First-principles data

Rb4ZrSe4 [P-43m] | DFT (PBE) | calculated Eg 2.75 eV
Pb2HfSnO6 [P4/m], -2.25% biaxial strain in the (001) plane | DFT (PBEsol) | atomic volume 13.2 A^3/atom
TaGeSi [Fdd2] | r2SCAN meta-GGA | mass density 10.12 g/cm^3 | mean nearest-neighbour distance 2.565 Å | lattice parameter a 4.866 Å | unit cell dimension b 8.694 Å | lattice constant c 8.743 Å | ⟨dNN⟩ (Ta site, 10-fold coordination) 2.772 Å
Mg2InAl3O8 [R-3m], -4.5% biaxial strain parallel to (10-10), zero out-of-plane strain | DFT (PBEsol) | strain-induced change in total energy 63.57 meV per atom | average in-plane normal stress (+ tensile, − compressive) -23.71 GPa
wurtzite ZnS [P6_3mc] | revPBE+D3 | frequency of the lowest Γ-point optical mode (negative values denote imaginary frequencies) 67.46 cm-1
beta-LiPb [Pm-3m] | CHGNet 0.3.0 (machine-learned potential) | incompressibility 32 GPa
ScAl2N3 [Cm], under uniaxial strain of -1.2% in the [100] direction | DFT (PBE) | atomic volume 11.8 A^3/atom
Li2CuW2O8 [P-1], under uniaxial strain of -1.5% in the [100] direction | DFT (PBE) | atomic volume 11.1 A^3/atom [measured: unstrained Li2CuW2O8 (P-1): volume = 10.64 Å³/atom (diffraction)]
Nb2WMoS8 [P3m1], under biaxial strain of +3% in the (0001) plane | DFT (PBEsol) | calculated Eg 0.00 eV
hexagonal Pd2Si, under biaxial strain of -1% in the (0001) plane | DFT-LDA | atomic volume 13.5 A^3/atom [measured: unstrained Pd2Si (P-62m): volume = 13.94 Å³/atom (diffraction)]
Al4HfTiC5 [R3m] | MACE-MPA-0 (machine-learned potential) | formation energy per atom -0.39 eV atom⁻¹
Sb3AsSe3 [R3m], +2.4% uniaxial strain along [1-100] | DFT-LDA (remark: doubtful) | conduction-band effective mass 0.95 mₑ
GeSi5 [P3m1] | DFT (PBE) | formation energy per atom 0.01 eV atom⁻¹
V2Se5 [I4/mmm], at 6 GPa | DFT (PBE) (remark: doubtful: the average over energy may be far from the value at the Fermi level itself, and can even change the other way) | density of states N(E) averaged over approximately EF ± 0.2 eV 0.703 states/eV per atom
CrFeO3 [R3c], under biaxial strain of -1% in the (0001) plane | DFT (PBE) | atomic volume 9.8 A^3/atom
GaSb [P6_3mc], in the InSb lattice | PET-OMat-S (machine-learned potential) | Voigt–Reuss–Hill shear modulus 21.32 GPa | Young's modulus (Voigt–Reuss–Hill average) 45.06 GPa | elastic stiffness c11 47.03 GPa | elastic stiffness c12 4.25 GPa | elastic stiffness c13 -0.25 GPa | elastic stiffness c33 50.94 GPa [measured: unstrained GaSb (zincblende, F-43m): shear modulus = 35.4 GPa (isotropic polycrystal average), Young's modulus = 88 GPa (isotropic polycrystal average)]